DFT results

* tetragonal KSrTiTaN₄ in P4/nmm: r2SCAN meta-GGA formation energy per atom -1.27 eV per atom
* monoclinic CuSc₇Zr₈N₁₆ in Cm: r2SCAN meta-GGA calculated density 5.92 g/cc, energy above the lowest-energy combination of other phases 35 meV/atom, E_coh per atom 6.77 eV per atom, electronic DOS g(E_F) 0.17 per eV per atom
* tetragonal AuGaTe₂ in P-4m2: r²SCAN+rVV10 bulk elastic modulus 54 GPa
* monoclinic Li₂SrLaMgScN₄ in P2₁: r2SCAN meta-GGA bulk elastic modulus 89 GPa
* tetragonal CsMgBi in P4/nmm, element: Bi: r²SCAN, initial state alone site-averaged Bi 4f7/2 BE (initial-state approximation) 155.59 eV, range of initial-state Bi 4f7/2 binding energies across sites 0.00 eV
* (001)-oriented orthorhombic CsCuAl₂Te₄ surface in Ima2: r²SCAN+rVV10 specific surface energy 0.30 J/m2
* T2-phase Ta₅GeB₂: r2SCAN meta-GGA net spin moment 0.00 μ_B/atom
* Pr3Si2B15 in Pmma: DFT (PBEsol) formation energy per atom -0.45 eV per atom
* LiLuY2Al2Hf2O12 in I-42d: HSEsol net spin moment 0.00 μ_B/atom
* (100)-oriented orthorhombic LiZnSnSbO₆ surface in Pnn2: band alignment in G0W0 (on r²SCAN's bands) (remark: a learned potential puts a cut that couldn't be used 0.35 J/m² lower) ionization energy (G0W0) 9.46 eV, depth of the G0W0 conduction band minimum below the vacuum level at the most stable surface 5.03 eV
* rhombohedral Sr₄PtO₆ in R-3c: DFT (PBEsol) net spin moment 0.00 μ_B/atom
* monoclinic lithium metavanadate: PBEsol, with faces that a learned potential relaxed and DFT didn't energy of formation of a 5 nm nanocrystal based on surface slabs optimised with an ML potential instead of DFT -2.328 eV per atom
* orthorhombic NaCdInI₄ in Pnma, start: r²SCAN: GW (G0W0@r²SCAN) computed energy gap 3.32 eV
* Zn2InNbN4 in Pmn21, La on Zn's site: a hydrogen-like model (on r²SCAN+rVV10's band mass) (remark: a hydrogen-like estimate) min(E_T − E_V, E_C − E_T) for the deepest defect level in HSE06 0.07 eV, HSE06 lanthanum donor ionization energy 0.07 eV
* orthorhombic RaLa₂O₄ in Pnma: r2SCAN meta-GGA formation energy per atom -3.38 eV per atom
* trigonal TiNi₃Al₂ in P-3m1: r2SCAN meta-GGA bulk elastic modulus 179 GPa
* monoclinic ScSb₃Se₆ in P2₁/c: r²SCAN+rVV10 computed energy gap 1.14 eV
* triclinic Li₂V₇Si₄S₁₆ in P1: r²SCAN+rVV10 (remark: the magnetic order is undecided) net spin moment 0.10 μ_B/atom
* orthorhombic Li₂SrBr₄ in Imma: r2SCAN meta-GGA formation energy per atom -1.99 eV per atom
* orthorhombic Gd₂Bi₄O₉ in Ibam: r2SCAN meta-GGA site magnetic moment (max.) 6.87 μB, J_s 0.00 T, magnetic energy difference ΔE = E_other − E_FM (lowest-energy other order) -2 meV per magnetic atom
* monoclinic scandium(III) telluride (Sc₂Te₃) in C2/m: r²SCAN+rVV10 net spin moment 0.00 μ_B/atom
* HfSnO4 in Pnc2: r²SCAN+rVV10 average volume per atom 12.0 Å3/atom
* trigonal RuPtSn₂ in P-3m1: r2SCAN meta-GGA shear modulus 50 GPa, Young's modulus E 134 GPa
* triclinic Pb₂Sc₄HfO₁₂ in P-1, V_O⁰ defect, in the oxygen-rich limit: r2SCAN meta-GGA defect formation enthalpy ΔH_f 1.97 eV
* Heusler ScPd₂Sn in Fm-3m: r2SCAN meta-GGA net spin moment 0.00 μ_B/atom
* SrV2As2O8 in P4bm: r²SCAN+U net spin moment 0.00 μ_B/atom
* orthorhombic lanthanum yttrium oxide: an estimate of Ce³⁺'s light (PBEsol ΔSCF and a learned potential's force constants, scaled to measurement) estimated photon energy of 5d → 4f emission from trivalent cerium 3.45 eV
* Li2HgCl4 in Fd-3m: r²SCAN+rVV10 formation energy per atom -1.55 eV per atom
* triclinic AgInZrF₈ in P-1: HSE06 hybrid DFT computed energy gap 4.98 eV
* tetragonal CsTa₂₈Nb₁₆Sb₈ in P4/mmm: r2SCAN meta-GGA net spin moment 0.00 μ_B/atom
* (110)-oriented tetragonal Al₂VO₄ surface in P4₁22: r²SCAN+U ionisation energy 3.83 eV
* orthorhombic TaMo₂Te₅I in Pmmn, orbitals: I Mo Ta Te: r²SCAN+rVV10 proportion of tantalum d states at the valence-band edge of an isolated monolayer 29 %, monolayer VBM Te(s) fraction 0.00 %, Te p contribution to the monolayer valence band maximum 11 %, I s-projected share of the lowest unoccupied states of the isolated monolayer 0.00 %, I p-orbital character of the CBM in the freestanding monolayer 0.00 %, Mo s-projected share of the lowest unoccupied states of the isolated monolayer 4 %